DFT results

crystal; space group; case; method; remark; result; experiment
VAsH; P3m1; at the lattice parameters of VAsF; PBE+D3(BJ); -; density of states within about 0.2 eV of the Fermi energy 0.454 states/eV per atom; -
TaWC2; P4/mmm; +2.4% biaxial strain in the (001) plane; DFT (PBEsol); -; "density of states within about 0.2 eV of the Fermi energy 0.407 states/eV per atom; mean Fermi velocity ⟨vF⟩ 8.333 10⁵ m/s; average in-plane normal stress (+ tensile, − compressive) 18.96 GPa"; -
BiRuFe2O6; R3; biaxial ε∥ = +1%, (0001) plane; DFT (PBEsol); doubtful; "density of states within about 0.2 eV of the Fermi energy 0.537 states/eV per atom; spin polarisation of the electronic states near the Fermi level -81.07 %; maximum spin magnetic moment on a single atom 3.557 Bohr magnetons; total energy per atom referenced to zero strain 1.414 meV per atom; average in-plane normal stress (+ tensile, − compressive) 2.139 GPa"; -
half-Heusler DyPtBi; -; biaxial ε∥ = +1%, (001) plane; LDA (VWN); doubtful: the cells may be in different spin or electronic states, so their differences needn't come from the stated change; "density of states within about 0.2 eV of the Fermi energy 5.356 states/eV per atom; mean Fermi velocity ⟨vF⟩ 0.311 10⁵ m/s; spin polarisation of the electronic states near the Fermi level -96.14 %; maximum spin magnetic moment on a single atom 4.752 Bohr magnetons"; -
HfZrTiTe6; R3; -; DFT (LDA); -; density of states within about 0.2 eV of the Fermi energy 0.404 states/eV per atom; -
Cs2InBiCl6; P4/mmm; at the lattice parameters of Cs2AuBiCl6; revPBE+D3(BJ); doubtful; density of states within about 0.2 eV of the Fermi energy 0.158 states/eV per atom; -
Sn2Ga2Te5; P-3m1; at the lattice parameters of Ge2Ga2Te5; SCAN; doubtful; density of states within about 0.2 eV of the Fermi energy 0.423 states/eV per atom; -
SnWS2Se2; P3m1; -; rVV10; -; "density of states within about 0.2 eV of the Fermi energy 0.278 states/eV per atom; isotropic shear modulus μ (Hill approximation) 23.29 GPa; Hill-averaged Young's modulus 58.91 GPa; elastic constant C11 124.8 GPa; elastic constant C12 32.74 GPa; elastic constant C13 17.46 GPa"; -
HfW3Si4; Pmm2; -; BLYP; -; density of states within about 0.2 eV of the Fermi energy 0.406 states/eV per atom; -
MnPtGa2; Fm-3m; at the lattice parameters of MnCoGa2; DFT (PBEsol); doubtful; density of states within about 0.2 eV of the Fermi energy 0.415 states/eV per atom; -
NbMo; Cmmm; sheared by +1.5% between the [010] and [100] axes; TPSS; -; "density of states within about 0.2 eV of the Fermi energy 0.638 states/eV per atom; mean Fermi velocity ⟨vF⟩ 7.461 10⁵ m/s"; -
BaVO2S; Pmm2; -; rev-vdW-DF2; -; "density of states within about 0.2 eV of the Fermi energy 0.406 states/eV per atom; spin polarisation of the electronic states near the Fermi level 74.30 %; maximum spin magnetic moment on a single atom 0.727 Bohr magnetons"; -
TiGeSi; F222; -; revPBE; -; density of states within about 0.2 eV of the Fermi energy 0.382 states/eV per atom; -
ZrReS3Te; P3m1; biaxial ε∥ = +1.2%, (0001) plane; PBE+D3(BJ); -; "density of states within about 0.2 eV of the Fermi energy 0.795 states/eV per atom; total energy per atom referenced to zero strain 1.959 meV per atom; average in-plane normal stress (+ tensile, − compressive) 1.672 GPa"; -
V2O2Se; I41md; at a pressure of 4.5 GPa; DFT (PBEsol); -; density of states within about 0.2 eV of the Fermi energy 0.844 states/eV per atom; -
HfTaTi2Si4; Pmmm; -; DFT (PBE); -; density of states within about 0.2 eV of the Fermi energy 0.580 states/eV per atom; -
WGeSi; Cm; +3% [010] uniaxial strain, lateral dimensions fixed; rSCAN; -; density of states within about 0.2 eV of the Fermi energy 0.114 states/eV per atom; -
In2CO; P3m1; -; AM05; -; "density of states within about 0.2 eV of the Fermi energy 0.184 states/eV per atom; mean Fermi velocity ⟨vF⟩ 4.331 10⁵ m/s"; -
MgHfOs2C4; P4mm; -; RPBE; -; density of states within about 0.2 eV of the Fermi energy 0.500 states/eV per atom; -
TiS; P-6m2; -2% [0001] uniaxial strain; DFT (PBE); doubtful; density of states within about 0.2 eV of the Fermi energy 0.224 states/eV per atom; -
PbZnTe2; R-3m; -; DFT (PBE); -; "density of states within about 0.2 eV of the Fermi energy 0.175 states/eV per atom; mean Fermi velocity ⟨vF⟩ 5.475 10⁵ m/s"; -
antiperovskite Cr3GaN; -; biaxial ε∥ = -1.2%, (001) plane; DFT (r2SCAN); -; "density of states within about 0.2 eV of the Fermi energy 0.902 states/eV per atom; total energy per atom referenced to zero strain 5.883 meV per atom; average in-plane normal stress (+ tensile, − compressive) -7.381 GPa"; -
SrCa6Cd; P4/mmm; biaxial ε∥ = +1.6%, (001) plane; DFT (PBEsol); -; "density of states within about 0.2 eV of the Fermi energy 1.006 states/eV per atom; total energy per atom referenced to zero strain 0.672 meV per atom; average in-plane normal stress (+ tensile, − compressive) 0.233 GPa"; -
ZrReS2Te2; P-6m2; -; r2SCAN+D3(BJ); -; "density of states within about 0.2 eV of the Fermi energy 0.818 states/eV per atom; spin polarisation of the electronic states near the Fermi level 0.58 %; maximum spin magnetic moment on a single atom 0.313 Bohr magnetons"; -
TiIr2NiSi4; Pm; sheared by +2.25% between the [100] and [010] axes; revTPSS; -; density of states within about 0.2 eV of the Fermi energy 0.553 states/eV per atom; -
CoAgCu6; P4/mmm; biaxial ε∥ = -1%, (001) plane; DFT (PBEsol); doubtful; "density of states within about 0.2 eV of the Fermi energy 0.607 states/eV per atom; spin polarisation of the electronic states near the Fermi level -60.20 %"; -
Mg3ZnSe4; Pm-3m; -; rSCAN; doubtful; density of states within about 0.2 eV of the Fermi energy 0.023 states/eV per atom; -
Ti2Mo3Ni; Cm; at a pressure of 1.5 GPa; DFT (LDA); -; density of states within about 0.2 eV of the Fermi energy 1.142 states/eV per atom; -
L10 FeNi; -; -; DFT (r2SCAN); -; "density of states within about 0.2 eV of the Fermi energy 0.545 states/eV per atom; mean Fermi velocity ⟨vF⟩ 5.678 10⁵ m/s; spin polarisation of the electronic states near the Fermi level -52.38 %; maximum spin magnetic moment on a single atom 2.870 Bohr magnetons"; FeNi (alloy, Fm-3m): ordered moment 2.6 μB (for Fe, neutron diffuse scattering)
Se; C2/m; at a pressure of 4.5 GPa; WC; doubtful; density of states within about 0.2 eV of the Fermi energy 0.132 states/eV per atom; -
ZrSnTe4; -; atomically thin sheet; DFT (LDA); -; "density of states within about 0.2 eV of the Fermi energy 0.349 states/eV per atom; average two-dimensional elastic modulus E2D 28.85 N/m"; -
TaS2; -; atomically thin sheet, +1.2% equibiaxial in-plane strain; WC+SOC; -; density of states within about 0.2 eV of the Fermi energy 0.713 states/eV per atom; -